- cubic Fe2 Ta1 (Fd-3m, cubic): SevenNet-0 (machine-learned potential) modulus of rigidity (Hill average) 48.04 GPa, VRH-averaged elastic modulus E 130.9 GPa, second-order elastic constant C11 219.2 GPa, second-order elastic constant C12 127.7 GPa, second-order elastic constant C44 49.63 GPa, polycrystalline Poisson's ratio ν (Hill average) 0.362; vs observed: Fe2 Ta1 (P63/mmc): Young's modulus = 282 GPa (nanoindentation)